DFT results

According to GW (G0W0@PBE), beta-GaS (P63/mmc) (started as P63/mmc) has a calculated lowest direct band-gap energy E_dir of 2.769 eV. Measurements on it find a smallest direct gap of 3.05 eV.
According to r²SCAN, trigonal Ga2CS (P3m1) (+1% biaxial strain in the (0001) plane) has a calculated lowest direct band-gap energy E_dir of 1.625 eV.
According to PBE0@PBE, tetragonal Si2CGe (I-42d) (+2% biaxial strain in the (001) plane) has a calculated lowest direct band-gap energy E_dir of 1.419 eV.
At the HSE06@PBE level, defect chalcopyrite ZnGa2S4 shows a calculated lowest direct band-gap energy E_dir of 3.546 eV.
According to vdW-DF, tetragonal BiCuSeO (P4/nmm) (-3% biaxial strain in the (110) plane) has a calculated lowest direct band-gap energy E_dir of 0.321 eV.
According to PBE0@PBE, CuAu-ordered Al0.5Ga0.5As (P-4m2) has a calculated lowest direct band-gap energy E_dir of 2.465 eV.
At the HSE06 level, NbCl5 (P21/c) shows a calculated lowest direct band-gap energy E_dir of 3.286 eV. Measurements on NbCl5 (C2/m) find a band gap of 2.7 eV.
At the PBE0 level, LaAlTa2O8 (P2) shows a calculated lowest direct band-gap energy E_dir of 6.035 eV.
According to HSEsol, monoclinic GeSiN2O (Cc) has a calculated lowest direct band-gap energy E_dir of 5.211 eV.
At the GLLB-SC level, hexagonal Ge2Sb2Te5 (P-3m1) (+2.4% shear strain between [0001] and [1-100]) shows a calculated lowest direct band-gap energy E_dir of 0.500 eV. When unstrained Ge2Sb2Te5 (hexagonal, P-3m1) is measured, the optical gap is 0.5 eV.
According to PBE, tetragonal ordered Zr0.5Ti0.5O2 (I-4m2) (+3% biaxial strain in the (001) plane) has a calculated lowest direct band-gap energy E_dir of 2.347 eV. In the lab, unstrained Zr0.5Ti0.5O2 (alloy, Pbcn) shows a band gap of 3.65 eV (diffuse reflectance at room temperature).
According to r2SCAN+rVV10, a 2D slab of Bi2In2As3Br3 has a calculated lowest direct band-gap energy E_dir of 0.953 eV.